First-principles data

| compound | space group | case | theory | remark | result | experiment |
|---|---|---|---|---|---|---|
| NiCoGeSi (010) | Pmc2₁, no. 26 | 5.8 Å thick film | PBEsol | - | average nearest-neighbor distance 2.230 Å; distance between the top and bottom atomic planes of the slab 4.583 Å; shortest interatomic contact 2.188 Å | - |
| PdNiSi2 | P21/m | (010) surface, 3.4 Å film | PBE | - | average nearest-neighbor distance 2.226 Å; distance between the top and bottom atomic planes of the slab 1.519 Å; shortest interatomic contact 2.184 Å | - |
| w-aluminum nitride (101̄0) | - | 13.5 Å thick film | MEAM (force field) | - | specific surface energy 1.61 J m⁻² | - |
| defect chalcopyrite zinc indium selenide | - | neutral indium on the zinc site, 35-atom host supercell, chemical potentials taken from the elemental phases | MS2 | doubtful: it includes the strain energy of another functional's geometry | defect formation enthalpy ΔH_f 1.36 eV | - |
| IrNiSi2 | Pmm2 | (110) surface, 8.9 Å film | PBE | - | work function Φ 4.93 eV | - |
| CdSr₃F₈ | Pm3̄m, no. 221 | substitutional calcium on the cadmium site, site fraction 1/4 | PBE | - | lattice parameter along the a axis 5.769 Å; mean distance between the dopant and its 8 nearest neighbours 2.444 Å; relative change in mean atomic volume 0.162 % | - |
| Ga₂NP (112̄0) | P3m1, no. 156 | 5.3 Å thick film | PBEsol | - | conduction band minimum below the vacuum level 4.40 eV | - |
| AlGaO₃ | R3c, no. 161 | neutral aluminum on the gallium site, 40-atom host supercell, chemical potentials taken from the elemental phases | optB88-vdW | doubtful: it includes the strain energy of another functional's geometry | defect formation enthalpy ΔH_f -3.40 eV | - |
| B31 nickel monosilicide | - | - | PET-OMat-S (machine-learned potential) | - | volume 12.1 Å³/atom | volume = 12.10 Å³/atom (diffraction) |
| cubic perovskite rubidium manganese fluoride | - | - | LDA+U | - | calculated largest eigenvalue gap in the neighborhood of the Fermi level 3.912 eV; calculated ε(lowest unoccupied) − ε(highest occupied) 3.912 eV | - |
| GeSc₂Se₂Te₂ | R3m, no. 160 | - | r2SCAN+SOC | - | electronic density of states near the Fermi level (within about 0.4 eV) 0.201 states/eV per atom | - |
| barium metatantalate (100) | Pbam, no. 55 | 9.1 Å thick film | HSE06@PBE | - | conduction band minimum below the vacuum level 2.36 eV | - |
| Nb₃TaC₂N₂ | Pmm2, no. 25 | - | r2SCAN | - | lattice parameter along the a axis 2.863 Å; b 6.018 Å; cell parameter along the c axis 5.188 Å | - |
| ZnGeBr₆ | R3, no. 146 | - | PBEsol+D3 | - | lowest zone-center optical phonon frequency (negative if imaginary) 66.16 cm-1 | - |
| GeSiO4 | Pmn21 | (100) surface, 4.2 Å film | PBE | - | ionisation energy 7.22 eV | - |
| BAl2InSb2As2 | Amm2 | - | PET-OMAD-S (machine-learned potential) | - | volume 24.2 Å³/atom | - |
| Nb4CN2 | I4/mmm | - | PET-OMAD-S (machine-learned potential) | - | bulk modulus B_0 251 GPa | - |
| Lu | P63/mmc | (11-20) surface, 5.2 Å film | PBEsol | - | specific surface energy 1.25 J m⁻² | - |
| ZrNCl | R-3m | sheet, 1 layer | LDA | - | m_e* 0.58 m_0 | - |
| Mg2SnSiN4 | I-4 | (100) surface, 11.8 Å film | HSE06 | - | conduction band minimum below the vacuum level 5.13 eV | - |
| face-centered cubic palladium (001) | - | 7.8 Å thick film | MEAM (force field) | - | specific surface energy 1.73 J m⁻² | Pd (fcc, Fm-3m): mean surface energy = 2.1 J/m² |
| YLaN₂ | P4/mmm, no. 123 | - | HSEsol | - | calculated energy band gap 0.48 eV | - |
| SnSeS | Imma | - | PBE | - | volume 26.3 Å³/atom | - |
| NbWO4 | Cmmm | (100) surface, 3.5 Å film | r2SCAN | - | specific surface energy 1.49 J m⁻² | - |